DFT results

G0W0@r²SCAN gives hexagonal TaNb2B6 in P6/mmm, hexagonal an excited-electron lifetime at 2 eV from one-shot GW of 7.4 fs, an inelastic mean free path (IMFP) of 2 eV electrons from G₀W₀ of 5.5 nm, an inelastic mean free path (IMFP) of 5 eV electrons from G₀W₀ of 1.4 nm, a τ_h at 2 eV (G₀W₀) of 12.6 fs and a hole IMFP at 2 eV (G0W0) of 10.4 nm.
r²SCAN+rVV10 gives tetragonal Ta2Cr in I4/mmm, tetragonal a net magnetization of 0.1 μB/atom.
DFT (r2SCAN) predicts that the (102) surface plane of monoclinic SrRuSi2 in P21/m, monoclinic has a surface energy per unit area of 1.1 J/m2.
TASK gives tetragonal Cd2OSe in I-42d, tetragonal a calculated band-gap energy of 1.1 eV.
B3LYP predicts that monoclinic BaTeO3 in P21/m, monoclinic has a calculated band-gap energy of 4.3 eV. Experimentally, it has a band gap of 3.7 eV (powder, diffuse reflectance).
DFT (r2SCAN) predicts that the (010) surface plane of orthorhombic Mg2CdZnO4 in Pmn21, orthorhombic has a VBM depth below vacuum of 6.1 eV.
DFT (r2SCAN) predicts that Ta2Be in I4/mcm has a Fermi velocity (RMS average) of 4.17 10⁵ m/s, an intraband plasma frequency for a-axis polarisation of 3.83 eV, a Drude plasma frequency for E ∥ b of 3.83 eV and a plasma frequency for light polarized along c of 4.82 eV.
DFT (r2SCAN) gives Zr4InN2 in Cmcm a net magnetization of 0.0 μB/atom.
DFT (r2SCAN) predicts that orthorhombic NbNiSi2 in Pnma, orthorhombic has a ΔH_f of -0.3 eV atom⁻¹.
r²SCAN+U gives triclinic Mg2MnSbO6 in P1, triclinic a thermal-conductivity-weighted median phonon mean free path Λ_50 at room temperature (Boltzmann transport, r2SCAN with Hubbard U) of 57.0 nm and a Γ_4ph/Γ_total of heat-carrying phonons at room temperature (r2SCAN+U, BTE) of 4.0 %.
r²SCAN+rVV10 gives tetragonal Hg2GeSiP4 in I-4, tetragonal a largest eigenvalue of κ_lat (r2SCAN, phonon BTE, T = 300 K) of 2.84 W/(m K).
hybrid DFT (HSE06) gives tetragonal Li2MgSiTe4 in I-42m, tetragonal a calculated band-gap energy of 2.3 eV.
Boltzmann equation in r²SCAN, with Ga's mass set to 27 predicts that monoclinic GaNbO4 in C2/m, monoclinic (temperature: 300, mass of: Ga, mass: 27.0) has an orientation-averaged phonon thermal conductivity at room temperature from the Boltzmann transport equation using r²SCAN and a modified mass for one element of 10.29 W/(m K), a lattice thermal conductivity along the most conductive direction at room temperature (BTE, r2SCAN, atomic mass of one element changed) of 12.88 W/(m K), a lattice thermal conductivity along the least conductive direction at room temperature (BTE, r2SCAN, one element's atomic mass modified) of 8.13 W/(m K), a κ_L,max/κ_L,min at room temperature (r²SCAN, BTE, mass of one element modified) of 1.58, a κ_lat (avg., isotopically pure, 300 K, r2SCAN-BTE, mass of one element modified) of 10.29 W/(m K) and a r²SCAN BTE mode-averaged phonon linewidth normalized by frequency at room temperature with mass substitution on one element of 2.42 %.
DFT (r2SCAN) predicts that K2SO3 in P-3m1 has a shear modulus G of 12 GPa and a Young's modulus of 32 GPa.
DFT (r2SCAN) gives kagome CoSn a net magnetization of 0.0 μB/atom.
DFT (r2SCAN) gives tetragonal GdBi in P4/mmm, tetragonal a ΔH_f of -0.8 eV atom⁻¹.